formula, symmetry, case, functional, remark, theoretical band gap [eV], lab value
σ-AlTa2, #136, -, revTPSS, -, 0.00, "band gap 0 eV (metallic, no gap)"
Zr3CN, R-3, "+1.6% uniaxial strain along [0001], other dimensions held", r2SCAN, -, 0.00, -
AlInPSb, #25, -, RPBE, doubtful: the gap is so narrow that the bands may be crossed or inverted, 0.14, -
rhombohedral FeLaO3, #167, ferromagnetic (0001) sheets with alternating magnetization, optB86b-vdW, -, 0.46, -
Hf2ZrTiO8, P-4m2, +2.4% biaxial strain in the (001) plane, revPBE, -, 2.12, -
CoS3Y, #221, -, PBE, -, 0.00, -
GaInSe2, -, "sheet, both in-plane lattice constants changed by -1.5%", HSE06, -, 2.58, -
BaO6SrZr2, #123, shear strain of +3.6% between the [100] and [001] directions, optB86b-vdW, -, 3.12, -
CuSb2Sn, #225, -, MS2, -, 0.00, -
Se7TeZn8, #160, -0.75% uniaxial strain parallel to [0001], LDA, -, 0.48, -
Co2Fe3Ni, #164, -, PBEsol, -, 0.00, -
BiSbSnZn, #160, -, PBE, -, 0.00, -
Cu2S3Sn, #9, "(001) biaxial strain, ε = -1%", PBEsol0, -, 1.07, -
NbO8Ti2V, #71, -, SCAN, -, 0.26, -
AgO4I, I-42m, "+2.4% biaxial strain in the (001) plane, other dimensions held", HSE06@PBE, -, 1.94, unstrained AgO4I (I41/a): band gap 1.69 eV (direct)
Al3Sn3Zr10, #189, -, PBE, -, 0.00, -
4H-CSi, -, at a pressure of 6 GPa, GW (G0W0@PBEsol), -, 3.09, "CSi (4H, P63mc) at ambient pressure: band gap 3.26 eV (indirect)"
SSeW, #187, -, HSE06@PBE, -, 1.00, "SSeW (P3m1): optical gap 1.9 eV (film, 1 layer, 0 K, photoluminescence)"
CoNiCuIn, F-43m, on the lattice of CoNiCuAl, PBEsol, -, 0.00, -
O12Si3Ti2Zr, #1, -, WC, -, 4.18, -
SeZn, #186, at the lattice parameters of ZnS, RPBE, -, 1.86, "unstrained SeZn (wurtzite, P63mc): band gap 2.8 eV (0 K, direct)"
Ge7Sn, #156, "(0001) biaxial strain, ε = +3%", GFN1-xTB (tight binding), -, 0.00, "Ge7Sn (alloy, Fd-3m): band gap 0.46 eV (film, 295 K, photoluminescence peak)"
CoFeNi9Pt, #99, -, PBEsol, -, 0.00, -
Cr3N4V, #47, -, PBE+rVV10L, not the ground state; doubtful, 0.00, -
S2W, -, sheet, HSE06, -, 2.30, -
CoGa4Th, #63, -, WC, -, 0.00, "band gap 0 eV (metallic, no gap)"
As2In2Mg, #166, -, PBEsol, -, 0.00, -
Al2AsSb, R3m, -, r2SCAN, -, 0.95, -
B2FeNi, #31, -, PBEsol, -, 0.00, -
SnSiO4, I-4, -, MS2, -, 3.67, -
Hf2Mo3C5, R-3m, +2% biaxial strain in the (0001) plane, PBEsol, -, 0.00, -
AlAs7In6, #8, -, PBEsol+D3, -, 0.00, -